Computed values

rutile SnO2 (P42/mnm) by RPBE => bulk modulus 156 GPa; vs measured: bulk modulus = 212.3 GPa (cassiterite (rutile structure), 298 K, adiabatic)
SnS₂, atomically thin sheet, bilayer, one layer rotated by 180°, S over deeper-lying S by PBE+D3(BJ) => binding energy of the two layers 0.301 J/m²
CoTe2 (P-3m1) by MACE-MPA-0 (machine-learned potential) => formation energy -0.2 eV/atom; vs measured: CoTe2 (Pnnm): formation enthalpy = -19.5 kcal/mol (measured at 603-723 K, corrected to 298 K with estimated heat capacity change, emf cell)
Ti2NbVCr2N6 (P-3m1), 2 + 2 superlattice by PBEsol => volume 9 Å³/atom
ordered In₀.₅Al₀.₂₅Ga₀.₂₅S₀.₂₅Se₀.₇₅ (P3m1, no. 156), periodic 2/2 multilayer by PBE+D3(BJ) => mean electron effective mass 0.16 m_e
InSe, atomically thin sheet, double layer, 180° relative rotation, Se facing a hollow of the other layer by PBE+D3 => ionization energy 5.7 eV
CrNiAs (Pmm2, no. 25) by MS2 => net magnetic moment 0.9 μB/atom; vs measured: CrNiAs (P-62m): saturation moment per atom = 0.3713 μB (powder, 4.2 K, SQUID magnetometry)
Ti₂MoWCN (Pmm2, no. 25), periodic 2/2 multilayer by r2SCAN => mean distance from W to its 3 nearest neighbours 2.096 Å